DFT results

When alpha-quartz SiO2 (P3221) (+1% biaxial strain in the (0001) plane) is calculated with DFT (PBEsol), the energy relative to the unstrained cell is 0.241 meV/atom and the mean in-plane stress, positive in tension is 0.722 GPa.

When CoFe (Pm-3m) is measured, a = 2.857 Å (CsCl type) and the density is 8.23 g/cm³ (wairauite, calculated from X-ray cell). When B2 CoFe (Pm-3m) is calculated with DFT (PBEsol), the lattice constant a is 2.810 Å, the density is 8.590 g/cm³ and the mean distance to the nearest neighbour is 2.434 Å.

We ran DFT (PBE) on Ga4N3P (P3m1) and found that its density of states within about 0.2 eV of the Fermi level is 0.055 states/eV per atom.

When GaAlNAs (P3m1) (under biaxial strain of -0.8% in the (0001) plane) is calculated with PET-MAD-S 1.6 (machine-learned potential), the volume is 16.3 Å³ per atom.

We ran DFT (PBE) on ZrMoN2 (P-3m1) (-1% uniaxial strain along [1-100]) and found that its density of states within about 0.2 eV of the Fermi level is 0.327 states/eV per atom, its mean Fermi velocity is 3.491 10⁵ m/s, its energy relative to the unstrained cell is 1.197 meV/atom and its uniaxial stress, positive in tension is -3.763 GPa.

When Cr2PBr2I (Pmm2) ([100]–[001] shear strain: +3%) is calculated with rev-vdW-DF2, the net moment is 1.00 μB per atom.

We ran PBE+D4 on Al3N2P (Amm2) (remark: doubtful: it relaxed to a cell whose proportions differ from the given one's by over 8%) and found that its hole mass (harmonic mean over directions) is 1.799 m_e.

When CoCu3 (Cmmm) (under biaxial strain of -1.5% in the (001) plane) is calculated with DFT (PBEsol) (remark: doubtful: the average over energy may be far from the value at the Fermi level itself, and can even change the other way), the density of states within about 0.2 eV of the Fermi level is 0.699 states/eV per atom and the spin polarisation near the Fermi level is -50.30 %.

Experiment gives MgCl2 (R-3m) at ambient pressure a band gap of 9.2 eV. When α-magnesium dichloride (P = 2 GPa) is calculated with GW (G₀W₀@PBE), the computed smallest direct gap is 8.132 eV.

When ordered RuGe0.25Si0.75 (P21) is calculated with DFT (PBE), the density is 8.551 g/cm³, the mean distance to the nearest neighbour is 2.410 Å, the lattice constant a is 6.725 Å, the lattice constant b is 4.776 Å, the lattice constant c is 6.786 Å and the β of the conventional cell is 90.02 °.

As measured, Li (Fm-3m) has a volume of 21.35 Å³/atom (diffraction). When face-centered cubic metallic lithium is calculated with DFT (LDA), the volume is 18.9 Å³ per atom.

When MgCdZn2Te4 (Pm) (-1.5% biaxial strain in the (001) plane) is calculated with PBE+D3, the mean electron mass is 0.10 electron masses.